First-principles data

- MnSe (P6_3/mmc): PBE lowest optical phonon frequency at Γ (imaginary shown as negative) 83.11 cm⁻¹
- NiSe, sheet, +2% biaxial strain in its plane: PBEsol (remark: without LO-TO splitting) highest phonon wavenumber at q = 0 (without LO–TO splitting) 265 cm⁻¹
- Cu2O3 (Pn-3m), in the Ag2O3 lattice: PBEsol magnetic moment 0.00 Bohr magnetons per atom
- B2 AlCo: optB88-vdW average band velocity magnitude at EF 2.938 10⁵ m/s
- Ag2MnN2 (P-3m1): r2SCAN mean density of states in a window of roughly ±0.2 eV centred on EF 0.235 states/eV per atom, degree of spin polarisation around EF 38.89 %, maximum local spin moment 2.618 μ_B
- GaSbTe3 (R3m), in the InSbTe3 lattice: r2SCAN+rVV10 mean density of states in a window of roughly ±0.2 eV centred on EF 0.240 states/eV per atom
- NaAgS (I4/mmm): PBE E_f -0.63 eV/atom
- CeLaTa2Se2 (P4mm): LDA mean density of states in a window of roughly ±0.2 eV centred on EF 1.363 states/eV per atom
- ZrO2 (Fm-3m): AM05 atomic volume 10.8 Å³/atom; vs experimental value: volume = 11.34 Å³/atom (diffraction)
- In2PSb (R-3m): WC+SOC calculated energy gap 0.00 eV
- WTi2Se6 (C2/m): r2SCAN+rVV10 average of the 6 shortest interatomic distances from the W site 2.550 angstrom
- cubic LaScO3: AM05 atomic volume 13.1 Å³/atom; vs experimental value: LaScO3 (Pnma): volume = 13.31 Å³/atom (diffraction)
- rhombohedral Sb, uniaxially strained by +1.5% along [0001]: r2SCAN atomic volume 31.8 Å³/atom; vs experimental value: unstrained Sb (R-3m): volume = 29.99 Å³/atom (78 K, diffraction)
- Ag2MnF5 (C2/c): r2SCAN calculated gap between occupied and unoccupied bands at the sampled k-points (may overestimate the band gap, reported as 0 below 0.1 eV) 1.25 eV
- open-framework Si (Si24) (Cmcm): GFN1-xTB (tight binding) atomic volume 23.7 Å³/atom; vs experimental value: Si (Fd-3m): volume = 20.02 Å³/atom (300 K, diffraction)
- TiMo7 (P2/m): PW91 mean density of states in a window of roughly ±0.2 eV centred on EF 0.554 states/eV per atom
- Ac2ZnGe (Fm-3m): r2SCAN bulk modulus K 50 GPa
- HfWO5 (Pm), +2.4% shear strain between [010] and [001]: r2SCAN average nearest-neighbor distance ⟨dNN⟩ 1.889 angstrom, shortest O nearest-neighbour distance 1.758 angstrom, maximum first-shell O–neighbour separation r_max 2.113 angstrom
- SrTl (Pm-3m): PW91 mean density of states in a window of roughly ±0.2 eV centred on EF 0.604 states/eV per atom, average band velocity magnitude at EF 7.579 10⁵ m/s
- 4H-ZnS, +1.5% equibiaxial strain in (0001): PBE hole effective mass (harmonic mean over directions) 0.385 mₑ, energy relative to the unstrained structure 3.850 meV/atom, half-trace of the in-plane stress tensor (compression negative) 2.063 GPa; vs experimental value: unstrained ZnS (phase not stated): hole mass = 0.58 m_e
- In4GaP5 (R3m): PET-MAD-S 1.6 (machine-learned potential) atomic volume 24.6 Å³/atom
- HfTiV2O8 (P2), at 4.5 GPa: PBEsol magnetic moment 0.17 Bohr magnetons per atom
- Fe (Im-3m), b.c.c. input cell: LDA magnetic moment 1.95 Bohr magnetons per atom; vs experimental value: saturation moment per atom = 2.217 μB
- SnZrNb2O8 (Pmm2): PBE calculated energy gap 0.00 eV
- RbKLa2S4 (C2/m): PBE hole effective mass (harmonic mean over directions) 0.818 mₑ
- PbSi7C8 (P3m1), uniaxially strained by -0.75% along [0001]: LDA a-axis lattice constant 3.138 angstrom, lattice constant c 20.53 angstrom, density 4.740 g/cc, average nearest-neighbor distance ⟨dNN⟩ 1.880 angstrom, shortest Si nearest-neighbour distance 1.812 angstrom, maximum first-shell Si–neighbour separation r_max 1.912 angstrom
- Ga2AlPAs2 (P3m1), uniaxially strained by +2.4% along [0001]: PBE a-axis lattice constant 3.989 angstrom, lattice constant c 10.04 angstrom, density 4.171 g/cc, average nearest-neighbor distance ⟨dNN⟩ 2.447 angstrom, shortest As nearest-neighbour distance 2.466 angstrom, maximum first-shell As–neighbour separation r_max 2.522 angstrom
- LaYGa2O6 (P4/mmm), at 3 GPa: rSCAN hole effective mass (harmonic mean over directions) 0.884 mₑ
- Ta2PbSi (Pmn2_1): PBE mean density of states in a window of roughly ±0.2 eV centred on EF 0.529 states/eV per atom
- orthorhombic NaOH, uniaxially strained by -1% along [100]: PET-OMAD-S (machine-learned potential) (remark: doubtful: it relaxed to a cell whose proportions differ from the given one's by over 8%) energy relative to the unstrained structure 0.151 meV/atom, σ (uniaxial, tension positive) -0.661 GPa
- AgCuAl (C2/m), -1.5% equibiaxial strain in (001): r2SCAN (remark: doubtful) energy relative to the unstrained structure 2.473 meV/atom
- NbWGe2Si2 (Cm), +1% equibiaxial strain in (001): PBE+SOC mean density of states in a window of roughly ±0.2 eV centred on EF 0.268 states/eV per atom